Within r2SCAN, Hf₆Mo₂WPd₃ (space group Cmmm) is found to have a DOS within ~0.4 eV of EF of 0.649 states/eV per atom, a highest phonon frequency at q = 0 for the cell used in the calculation of 207.9 cm⁻¹ and an alloy formation enthalpy from the P4/mmm parent compounds Hf₂MoPd and Hf₂WPd of 0.486 meV per atom.
Within SOGGA, HfV2O (space group Cmmm) is found to have a net magnetic moment μ of 0.10 μ_B/atom.
M'-YTaO4 (space group P2/c) (-1.5% biaxial strain in the (010) plane, other dimensions held) was studied in LDA, where its calculated electronic band gap equals 3.97 eV. In experiments on YTaO4 (P2/c), the optical gap is 5.1 eV (at an unstated temperature, from absorption and luminescence, on a powder).
Within LAK, YScO₃ (space group R3c) is found to have an average volume per atom of 13.2 Å³ per atom.
Within r²SCAN+D3(BJ), TiZrS₃Se (space group Cm) (remark: doubtful) is found to have an electron effective mass of 0.65 m0.
ScInAlN₃ (space group P3m1) ((0001) biaxial strain, ε = +1%) was studied in OFR2, where its E_strain equals 2.978 meV per atom and its average in-plane normal stress (+ tensile, − compressive) equals 4.776 GPa.
TlCdRhF₆ (space group P312) was studied in PET-MAD-S 1.6 (machine-learned potential), where its incompressibility equals 35 GPa.
LaScNi₂Ga₂ (space group P3̄m1) was studied in WC, where its average volume per atom equals 17.8 Å³ per atom.